Calculations on KYPd₂P₂ in P6₃/mmc, #194 with DFT-r2SCAN yield a mean atomic volume of 22 A^3/atom. With DFT-r2SCAN, we obtain for Ba₂UO₂I₂F₄ in I4/mmm, #139 a mean atomic volume of 23 A^3/atom. With DFT-HSE06, we obtain for Ca₄GeS₅ in I4/mmm, #139 a mean atomic volume of 23 A^3/atom. Calculations on ordered BeTe₀.₆Se₀.₄ in I4̄m2, #119 with r2SCAN+rVV10 yield a mean atomic volume of 20 A^3/atom. Calculations on KTaSiO5 in Imm2 (no spin) with DFT-r2SCAN yield a mean atomic volume of 14 A^3/atom. Calculations on Cu2ZnSiSe4 in Pmn21 with DFT-r2SCAN yield a mean atomic volume of 21 A^3/atom. Calculations on K₂Y₂As₂O in I4/mmm, #139 with DFT-r2SCAN yield a mean atomic volume of 26 A^3/atom. Calculations on ZnBeBr₄ in I4̄, #82 with DFT-r2SCAN yield a mean atomic volume of 28 A^3/atom. Calculations on indium triphosphide in R3̄m, #166 with r2SCAN+rVV10 yield a mean atomic volume of 20 A^3/atom. In the lab, InP3 (R-3m) shows a volume of 19.79 Å³/atom (diffraction). With r2SCAN+rVV10, we obtain for tetragonal Rb2TeBr6 in I4/m a mean atomic volume of 34 A^3/atom. Calculations on Sr₂Ge₂TeO₉ in I222, #23 with DFT-PBEsol yield a mean atomic volume of 13 A^3/atom. With DFT-PBEsol, we obtain for tetragonal yttrium disilicide a mean atomic volume of 19 A^3/atom. Experimentally, YSi2 (P6/mmm) has a volume of 17.71 Å³/atom (diffraction).